- Si: the Si(001) surface with 1 B, 2 P and 1 H added, structure 17d547: our DFT code (PBEsol) energy relative to the initial configuration -1.95 eV
- KHCO2 [Cmcm, no. 63]: DFT (r2SCAN) r2SCAN-calculated ε_inf 2.18
- Pr3Pt2 [R-3]: DFT (r2SCAN) (remark: 4f moments left out) net spin moment 0.00 μB/atom
- AlOCl [Pmmn, no. 59]: optB86b-vdW heat of formation -2.57 eV per atom; vs experiment: formation enthalpy = -794.8 kJ/mol (powder, 298 K, solution calorimetry)
- Th5Sn3 [I4/mcm]: DFT (PBE) net spin moment 0.00 μB/atom
- crystal of WS2 with niobium doping of 10^19.5 per cm³, thermally annealed at 425 °C following 1000 °C growth at anion share 0.3 under hydrogen at 10^−3.5 bar: VASP (PBEsol) (remark: hydrogen from H2 or its compound with the anion, whichever gives it the lower chemical potential) log10 of the free hole concentration p in cm⁻³ 18.99, dopant supersaturation -0.651 eV
- 10 µm of 3C-SiC, doped to 5e15 cm⁻³: Golden-rule ionisation rates on PBE orbitals with energies corrected to HSE06 impact ionisation threshold for holes 3.60 eV
- SnSe with 10^18.8 sodium dopant atoms per cubic centimetre, synthesized at 300 °C with the anion share set to 1: our DFT code (r2SCAN) log10 of the free hole concentration p in cm⁻³ 19.40, dopant supersaturation -0.214 eV
- La2HfSe5 [Pbam, no. 55]: DFT (r2SCAN) theoretical density 6.80 g/cc, formation energy with respect to competing phases 21 meV per atom, cohesive energy Ec 5.39 eV per atom
- Mg3AlP3 [P2_1/c, no. 14]: DFT (r2SCAN) heat of formation -0.76 eV per atom
- SrSn3S4 [R3, no. 146]: r2SCAN+rVV10 heat of formation -0.99 eV per atom
- Heusler Ru2ZrSn: DFT (r2SCAN) theoretical density 10.28 g/cc, cohesive energy Ec 6.04 eV per atom, total DOS at the Fermi energy 0.021 per eV per atom